Simulation summary

## Ni2CoSi6 (#139)
PW91 results
V/N: 13.2 Å3/atom

## TaNbN2 (P-6m2), +4.5% uniaxial strain along [11-20]
DFT (PBE) results
V/N: 11.2 Å3/atom

## TiTa2Hf2Se10 (#156), (0001) biaxial strain, ε = +1.5%
optB88-vdW results
theoretical bandgap: 0.00 eV

## Bi2S3, 2D sheet, biaxial strain ε∥ = -2%
DFT (PBEsol) results
electron band mass: 0.15 mₑ

## Cu2TaNbS6 (Pmc21)
PET-OMAD-S (machine-learned potential) results
lowest optical phonon frequency at Γ (imaginary shown as negative): 31.58 cm⁻¹

## Pd4Se3S5 (R3), +1.6% biaxial strain in the (0001) plane
DFT (PBE) results
density of electronic states g(E) within roughly 0.4 eV on either side of the Fermi level: 0.602 states/eV per atom
total energy per atom referenced to zero strain: 3.507 meV per atom
⟨σ∥⟩ (tension positive): 1.821 GPa

## ZnMgO2 (#156)
DFT (PBE) results
remark: doubtful: it includes the strain energy of another functional's geometry
formation energy per atom: -2.01 eV per atom

## L12 In3Sc, -3.6% [111] uniaxial strain
PET-OMat-S (machine-learned potential) results
V/N: 23.3 Å3/atom
experiment: unstrained In3Sc (Pm-3m): volume = 22.18 Å³/atom (diffraction)

## Pd2BaP2 (#123)
DFT (PBEsol) results
ρ_calc: 6.867 g cm⁻³
average nearest-neighbor distance: 2.616 Å
unit-cell parameter a: 4.223 Å
unit cell dimension c: 5.588 Å
mean distance d_avg of the 6 nearest atoms from the P site: 2.553 Å
experiment: a = 4.256, c = 5.647 Å (CeMg2Si2 type, powder)

## MoWSe4 (#187)
PBE+D3(BJ) results
unit-cell parameter a: 3.277 Å
unit cell dimension c: 12.75 Å
ρ_calc: 8.342 g cm⁻³
average nearest-neighbor distance: 2.530 Å

## GeSb2Se2Te2 (R3m), +2% uniaxial strain along [11-20]
rev-vdW-DF2 results
mean lateral strain ε_lat: -0.679 %

## RuPbO3 (#221)
DFT (PBEsol) results
ρ_calc: 9.760 g cm⁻³
average nearest-neighbor distance: 2.127 Å
unit-cell parameter a: 3.928 Å
mean distance d_avg of the 12 nearest atoms from the Pb site: 2.778 Å